Simulation summary

| formula | space group | method | remark | result | measured |
|---|---|---|---|---|---|
| calcium scandate (CaSc₂O₄) | Fd-3m | GGA-PBEsol | - | volume 13.1 A^3/atom | CaSc2O4 (Pnma): volume 11.80 Å³/atom (diffraction) |
| Cu3AlS4 | I-42m | GGA-PBEsol | without LO-TO splitting | highest phonon wavenumber at q = 0 (without LO–TO splitting) 424 cm⁻¹ | - |